{"formula": "Hg2Cd4S3Se3", "sg": "P3m1, #156", "xc": "TASK", "hole conductivity effective mass (directional harmonic mean) [m_0]": 0.305}
{"formula": "Cd2Pb3S3Se2", "sg": "R-3m, #166", "xc": "MACE-MPA-0 (machine-learned potential)", "E_f [eV per atom]": -0.52}
{"formula": "corundum-type Mg4Ta2O9", "sg": "P-3c1, #165", "case": "under biaxial strain of -1.5% in the (0001) plane", "xc": "DFT-HSE06", "V/N [A^3/atom]": 10.5, "experimental value": "unstrained Mg4Ta2O9 (P-3c1): volume 10.82 Å³/atom (diffraction)"}
{"formula": "Zr4HfAlN6 (zirconium hafnium aluminum nitride)", "sg": "C2/m, #12", "xc": "MVS", "DOS near E_F (about ±0.4 eV) [states/eV per atom]": 0.249}
{"formula": "MgAl2P2 (magnesium aluminum phosphide)", "sg": "P6_3/mmc, #194", "xc": "PBEsol+D3(BJ)", "E_f [eV per atom]": -0.42}
{"formula": "Sr6CTeCl6", "sg": "P4/mmm, #123", "xc": "MS-B86bl", "E_f [eV per atom]": -1.71}
{"formula": "Al5Ga3P4As4", "sg": "Cm, #8", "xc": "DFT-r2SCAN", "V/N [A^3/atom]": 22.1}
{"formula": "In3Al2PSb4", "sg": "C2, #5", "case": "under biaxial strain of +1.5% in the (001) plane", "xc": "DFT-PBEsol", "V/N [A^3/atom]": 30.4}